Simulation summary

HSE06+D3 gives a nanosheet of SrCdAsI [R3̄m] (2-layer) an ionization energy of 5.9 eV.

r2SCAN+rVV10 predicts that vanadium on the tantalum site (site 2 of 2) in orthorhombic Ta₃N₅ (sublattice concentration 1/18) has an energy of substitution of 1.6 eV.

DFT-LDA predicts that Sn₂Ge₅Si [P1] has a DOS near EF (about ±0.4 eV) of 0.071 states/eV per atom.

HSE predicts that a (100)-oriented film of Hf₅C₄N (thickness ≈ 11 Å, indexed as {310} in the underlying cubic cell, Si substituted for the outermost C) has a DOS near EF (about ±0.2 eV) of 0.133 states/eV per atom.

r2SCAN+D3(BJ)-ATM gives Ga_Cd in Cs₃CdCl₅ [I4/mcm] (sublattice concentration 1/4) (remark: doubtful: it includes the strain energy of another functional's geometry) an energy of substitution of 1.4 eV.

GGA-PBEsol gives the (001) surface of NiSbS [P213] (8.8 Å film) a surface energy γ of 0.6 J/m^2.

mBEEF gives Y_Sn in MnSn₂ [I4/mcm] (sublattice concentration 1/16) (remark: doubtful: it includes the strain energy of another functional's geometry) an energy of substitution of -1.3 eV.

DFT-LDA predicts that Au_Zn in TiZnIn₂ [P4/mmm] (sublattice concentration 1/8) (remark: doubtful: it includes the strain energy of another functional's geometry) has an energy of substitution of -0.6 eV.

GGA-PBEsol predicts that neutral Vac_Sn in Ba₄PbSn₃O₁₂ [Im3̄m] (calculated in a cell of 40 atoms) has a DOS near EF (about ±0.4 eV) of 0.708 states/eV per atom.

r²SCAN gives MgMoN₂ [P6₃/mmc] a cell length a of 2.909 Å and a cell parameter along the c axis of 10.53 Å. Measurements on MgMoN2 (P63/mmc) find a = 2.911, c = 10.55 Å (298 K, diffraction).

r²SCAN gives Cs substituting for K (12-fold site) in K3CrO8 [I-42m] (1 in 6) an energy of substitution of 0.3 eV.

LMBJ predicts that a neutral N interstitial in Hf3N2O3 [Cmc21] (32-atom cell) has a calculated widest band gap in the vicinity of the Fermi level of 2.436 eV and a calculated energy gap between occupied and unoccupied states of 2.436 eV.